DFT results

Calculations on AgAlS2 (P3m1) with HSE06 hybrid DFT yield a calculated VBM–CBM gap of 2.8 eV. In the lab, AgAlS2 (I-42d) shows a band gap of 3.13 eV (single crystal, room-temperature gap).
With rSCAN, we obtain for LaPd (Cmcm, orthorhombic) a near-Fermi-level density of states (DOS, window half-width ≈ 0.2 eV) of 0.743 states/eV per atom and an average Fermi velocity of 4.930 10⁵ m/s.
With r2SCAN meta-GGA, we obtain for CuGa2SbS2 (I-4m2, tetragonal) a V/N of 22 Å³/atom.
Calculations on C4H4N8 (P21/c, monoclinic) with r²SCAN+D3(BJ) yield a lowest optical-branch frequency at the BZ center (negative for an imaginary mode) of 38.11 cm⁻¹.
With PET-OMat-S+D3(BJ) (machine-learned potential), we obtain for Zr2I5Cl (Amm2) a V/N of 35 Å³/atom.
With r²SCAN+D3(BJ), we obtain for Ce2GeCl2 (P-3m1) a near-Fermi-level density of states (DOS, window half-width ≈ 0.2 eV) of 3.344 states/eV per atom, a degree of spin polarisation around EF of 94.44 % and a largest local magnetic moment (spin contribution) of 0.806 μ_B.
With r2SCAN meta-GGA, we obtain for Hf10PdPt (C2/m, monoclinic) a formation energy from the elements of -0.2 eV per atom.
With Hartree-Fock, we obtain for CsKGe2H6 (Pm) (on the lattice of RbKGe2H6) a calculated minimum direct band gap of 8.832 eV.
With GGA-PBEsol, we obtain for chalcopyrite ZnSnP2 (I-42d) (+1% biaxial strain in the (001) plane) a calculated VBM–CBM gap of 0.7 eV. As measured, unstrained ZnSnP2 (chalcopyrite, I-42d) has a band gap of 1.66 eV (at Γ).
Calculations on FePtSb6 (C2/m, monoclinic) with r2SCAN meta-GGA (remark: doubtful: the gap is so narrow that the bands may be inverted) yield an average electron effective mass of 0.07 m_e.
With GGA-PBEsol, we obtain for Sc4AsSe4 (C2/m) (on the lattice of Sc4AsTe4) a compression modulus of 29 GPa.
Calculations on In6WO12 (R-3, rhombohedral) (+1.5% equibiaxial strain in (11-20), other strain components zero) with r2SCAN meta-GGA yield a calculated VBM–CBM gap of 2.4 eV.
With r2SCAN meta-GGA, we obtain for L12 PtNi3 (Pm-3m, cubic) a largest local magnetic moment (spin contribution) of 0.852 μ_B.
Calculations on IrSn (P21/c, monoclinic) with vdW-DF2 (remark: doubtful: it includes the strain energy of another functional's geometry) yield a formation energy from the elements of 0.3 eV per atom.
Calculations on Sc2PdAu (P4/mmm) with PET-OMat-S (machine-learned potential) yield a C44 of 45.02 GPa, a Poisson's ratio νH in the Hill approximation of 0.371, an aggregate compressional wave velocity VP of 4.113 km s⁻¹, a polycrystalline shear wave velocity of 1.863 km s⁻¹ and a Debye temperature from elastic constants of 234.4 K.
Calculations on Mo4GaGeC2 (P-6m2) (-4.5% uniaxial strain along [0001], other dimensions held) with r2SCAN meta-GGA yield a calculated VBM–CBM gap of 0.0 eV.
With r2SCAN meta-GGA, we obtain for Hf3V (Cmcm) a D_calc of 12.16 g/cm^3, an average nearest-neighbor distance ⟨dNN⟩ of 2.788 Å, an a of 9.735 Å, a unit-cell edge length b of 9.938 Å, a length of lattice vector c of 3.312 Å and a ⟨d⟩ from the Hf site to its 14 NNs of 3.205 Å.
With r²SCAN+D3(BJ), we obtain for Ag2O (R-3m) a near-Fermi-level density of states (DOS, window half-width ≈ 0.2 eV) of 0.671 states/eV per atom.
Calculations on Ni3Cu2Co2 (C2/m, monoclinic) with MACE-MPA-0 (machine-learned potential) yield a lowest optical-branch frequency at the BZ center (negative for an imaginary mode) of 117.4 cm⁻¹.
Calculations on Li2Bi2ZrO4Se2 (I4/mmm, tetragonal) with HLE17 yield a calculated minimum direct band gap of 2.577 eV.
With PET-MAD-S 1.6 (machine-learned potential), we obtain for Ga4PAsBiSb (Pm, monoclinic) a lowest optical-branch frequency at the BZ center (negative for an imaginary mode) of 34.00 cm⁻¹.
With OFR2, we obtain for CoNi5Ir (I4mm, tetragonal) a net magnetization of 0.7 μ_B/atom.
With MACE-MPA-0 (machine-learned potential), we obtain for RhCoNi2Cu2 (Cm, monoclinic) a formation energy from the elements of 0.1 eV per atom.
With GGA-PBEsol, we obtain for NaSnCl3 (Cm, monoclinic) a Debye temperature from elastic constants of 165.7 K.
Calculations on SrCaAgMg (Pm, monoclinic) with HSE06 hybrid DFT yield a calculated VBM–CBM gap of 0.0 eV.
With HSE06+D3, we obtain for C10Br8 (P21/c, monoclinic) a D_calc of 3.064 g/cm^3, an average nearest-neighbor distance ⟨dNN⟩ of 1.605 Å, an a of 11.65 Å, a unit-cell edge length b of 6.438 Å, a length of lattice vector c of 13.01 Å and a ∠(a, c) of the conventional cell of 122.5 degrees.
Calculations on Zr2TiS2Se4 (P3m1, trigonal) with rev-vdW-DF2 (remark: doubtful: it includes the strain energy of another functional's geometry) yield a formation energy from the elements of -1.4 eV per atom.
With r2SCAN meta-GGA, we obtain for Rh4Zn3Bi (I4/mmm, tetragonal) a formation energy from the elements of -0.3 eV per atom.
With DFT-LDA, we obtain for FePtNi2Si5 (Imm2) (remark: doubtful) a largest local magnetic moment (spin contribution) of 0.001 μ_B.
With GGA-PBEsol, we obtain for SrNiAl2 (Cmcm, orthorhombic) a calculated VBM–CBM gap of 0.0 eV.
Calculations on Al4NAs3 (Pmm2) with r2SCAN meta-GGA (remark: doubtful: the result may have an error that comes from the set-up or the analysis) yield an Al-site bond distance averaged over the first neighbor shell of 2.209 Å.
With r²SCAN+rVV10, we obtain for Ag2MoTe4 (I-42m, tetragonal) a C13 of 13.38 GPa, a C33 of 28.99 GPa, a C44 of 12.48 GPa and a Poisson's ratio νH in the Hill approximation of 0.255.